First-principles data

| formula | symmetry | case | theory | remark | result | experiment |
|---|---|---|---|---|---|---|
| Al5P3As2 | R3m | - | GGA-PBEsol | - | effective mass of electrons 0.32 m_e | - |
| GaAl4Sb5 | I-4 | - | r²SCAN | without LO-TO splitting | highest optical phonon frequency at Γ 314 cm^-1 | - |
| InGeSbTe3 | P3m1 | - | vdW-DF3-opt1 | doubtful: the gap is so narrow that the bands may be crossed or inverted | calculated direct band gap 0.137 eV | - |
| La2NiGa | R3m | - | GGA-PBEsol | - | lowest optical-branch frequency at the BZ center (negative for an imaginary mode) 104.3 cm^-1 | - |
| NiSe2 | P-3m1 | - | vdW-DF-cx | without LO-TO splitting | highest optical phonon frequency at Γ 274 cm^-1 | - |
| Ta3TiRh4 | I4/mmm | - | HSE | - | mean atomic volume 15.3 Å^3/atom | - |
| elemental chlorine | I4/m | - | rVV10 | - | mean atomic volume 29.3 Å^3/atom | Cl (Cmce): volume 28.35 Å³/atom (100 K, diffraction) |
| Ta2RuNiSn2 | I-42d | - | GGA-PBEsol | without LO-TO splitting | highest optical phonon frequency at Γ 256 cm^-1 | - |
| MgZnTl2F6 | Fm-3m | - | PET-MAD-S 1.6 (machine-learned potential) | - | B_0 78 GPa | - |
| MgZnSe2 | R3m | -2.4% biaxial strain in the (0001) plane | PBEsol+U | - | strain energy 9.377 meV per atom; mean biaxial stress (tension positive) -2.622 GPa | - |
| Mn6InGaC2 | Fm-3m | -2% [001] uniaxial strain | GGA-PBEsol | without LO-TO splitting | highest optical phonon frequency at Γ 780 cm^-1 | - |
| Pd4ZnCuAl2 | Cmmm | - | HSEsol | - | mean atomic volume 13.5 Å^3/atom | - |